## monoclinic AgMgPS<sub>2</sub>O<sub>2</sub> (C2)
HSE06 hybrid DFT results
electron band mass: 0.38 m_e

## orthorhombic In<sub>2</sub>GaAlSb<sub>4</sub> (Amm2), +0.5% (001) biaxial strain
r2SCAN meta-GGA results
softest optical mode frequency at q = 0 (negative if unstable): 35.89 cm⁻¹

## tetragonal GeTa<sub>2</sub>C<sub>2</sub>Sn (I-4m2)
HSE06 hybrid DFT results
calculated band gap E<sub>g</sub>: 0.00 eV

## tetragonal PbCd<sub>4</sub>S<sub>3</sub>Se<sub>2</sub> (I4mm)
r²SCAN-L results
calculated band gap E<sub>g</sub>: 0.00 eV

## tetragonal LaZr<sub>2</sub>Ir<sub>2</sub> (I4/mmm)
DFT (PBEsol) results
E<sub>f</sub>: -0.74 eV per atom

## monoclinic Sr<sub>3</sub>CaZn<sub>4</sub>O<sub>8</sub> (Pm)
vdW-DF2 results
electron band mass: 0.33 m_e

## MoPd (Pmma), +3% biaxial strain in the (100) plane
r2SCAN meta-GGA results
volume: 15.6 Å³/atom

## trigonal Zr<sub>2</sub>Pt<sub>3</sub>S<sub>5</sub>Se<sub>5</sub> (P3m1)
HSE06+D3 results
calculated minimum direct band gap: 1.394 eV

## tetragonal Mn<sub>2</sub>FeSi (P4/mmm)
DFT (PBEsol) results
mean density of states in a window of roughly ±0.2 eV centred on E<sub>F</sub>: 0.708 states/eV per atom
Fermi-surface average of v<sub>F</sub>: 2.403 10⁵ m/s
spin polarization near the Fermi level: 22.23 %
largest atomic spin magnetic moment: 1.909 Bohr magnetons
MAE per atom (> 0 for easy axis): 0.034 meV atom⁻¹
MAE density (easy axis if positive): 0.486 MJ/m³

## hexagonal ZrN (P-62m), using the ZrO cell parameters
HSE06 hybrid DFT results
mean density of states in a window of roughly ±0.2 eV centred on E<sub>F</sub>: 0.227 states/eV per atom

## orthorhombic Cd<sub>3</sub>In<sub>2</sub>Al (Cmmm), -3.6% (001) biaxial strain
r2SCAN meta-GGA results
remark: doubtful
strain energy: 16.12 meV atom⁻¹

## BaEuAg2Cu2Ge4 (C222), +1% uniaxial strain along [001]
r2SCAN meta-GGA results
mean density of states in a window of roughly ±0.2 eV centred on E<sub>F</sub>: 0.538 states/eV per atom
spin polarization near the Fermi level: 37.92 %
largest atomic spin magnetic moment: 6.830 Bohr magnetons
strain energy: 0.488 meV atom⁻¹
stress along the uniaxial loading direction (positive for tension): 0.739 GPa

## monoclinic Ti<sub>2</sub>SiGe (C2/m), +1% (100) biaxial strain
DFT (PBEsol) results
mean density of states in a window of roughly ±0.2 eV centred on E<sub>F</sub>: 0.537 states/eV per atom
strain energy: 1.259 meV atom⁻¹
average of the two in-plane principal stresses (tension taken as positive): 1.402 GPa

## orthorhombic InAlTe<sub>2</sub> (Pnma)
HSEsol results
calculated minimum direct band gap: 0.335 eV

## orthorhombic CrTiCl<sub>5</sub> (Immm)
HSE06 hybrid DFT results
remark: doubtful: it includes the strain energy of another functional's geometry
E<sub>f</sub>: -1.51 eV per atom

## hexagonal Zr<sub>4</sub>TiC<sub>2</sub>Se (P-6m2)
vdW-DF3-opt2 results
volume: 16.7 Å³/atom

## cubic Rb<sub>2</sub>MgZnF<sub>6</sub> (Fm-3m)
DFT (PBEsol) results
remark: doubtful
reciprocal of the direction-averaged inverse hole effective mass: 4.995 m_e

## C20H18 (C2)
DFT-LDA results
calculated minimum direct band gap: 3.085 eV

## NbCo3Ge2 (P4/mmm)
WC results
magnetic moment: 0.18 Bohr magnetons per atom

## tetragonal Sc<sub>2</sub>VPO<sub>8</sub> (I-4m2), P = 1.5 GPa
LAK results
electron band mass: 1.70 m_e

## trigonal CaSnTeO<sub>6</sub> (P312), under uniaxial strain of +2% in the [1-100] direction
SG4 results
electron band mass: 0.41 m_e

## tetragonal LaFeAl<sub>2</sub>O<sub>6</sub> (P4/mmm)
SevenNet-l3i5 (machine-learned potential) results
remark: not the ground state
softest optical mode frequency at q = 0 (negative if unstable): -359.7 cm⁻¹

## tetragonal La<sub>2</sub>Zn<sub>5</sub>Ga<sub>3</sub> (P-4m2)
PET-OMat-S (machine-learned potential) results
arithmetic mean of the Voigt and Reuss shear moduli: 33.31 GPa
VRH-averaged elastic modulus E: 85.92 GPa
single-crystal elastic constant C11: 111.8 GPa
single-crystal elastic constant C12: 34.73 GPa
single-crystal elastic constant C13: 56.77 GPa
single-crystal elastic constant C33: 92.15 GPa

## rhombohedral NaDySSe (R3m)
DFT (PBEsol) results
calculated band gap E<sub>g</sub>: 0.00 eV

## monoclinic Mg<sub>2</sub>Cd<sub>2</sub>HgTe<sub>5</sub> (Cm)
HSE06 hybrid DFT results
calculated minimum direct band gap: 1.750 eV

## triclinic FeWCl<sub>7</sub> (P1)
r²SCAN+D3(BJ) results
E<sub>f</sub>: -1.05 eV per atom

## rhombohedral Ga<sub>6</sub>AlAsSb<sub>6</sub> (R3m), P = 2 GPa
r2SCAN meta-GGA results
volume: 27.2 Å³/atom

## orthorhombic Ca<sub>2</sub>Al<sub>3</sub>Ga<sub>5</sub> (Amm2), +2% (010) biaxial strain
PET-OMat-S (machine-learned potential) results
strain energy: 4.647 meV atom⁻¹
average of the two in-plane principal stresses (tension taken as positive): 1.764 GPa

## trigonal TaNbN<sub>2</sub> (P-3m1)
MACE-MPA-0 (machine-learned potential) results
single-crystal elastic constant C44: 143.5 GPa
Poisson's ratio from the Hill-averaged bulk and shear moduli: 0.321
polycrystalline P-wave velocity: 7.366 km/s
transverse elastic wave velocity in the polycrystal: 3.780 km/s
Θ<sub>D</sub> (elastic): 568.9 K

## orthorhombic W<sub>6</sub>CoPtNi<sub>4</sub> (Amm2)
GAM results
calculated band gap E<sub>g</sub>: 0.00 eV

## ilmenite-type LiNbO<sub>3</sub> (R-3)
vdW-DF-C09 results
volume: 11.1 Å³/atom
measured: volume = 11.26 Å³/atom (diffraction)

## orthorhombic TiAlMo<sub>5</sub> (Fmm2)
r2SCAN meta-GGA results
volume: 15.6 Å³/atom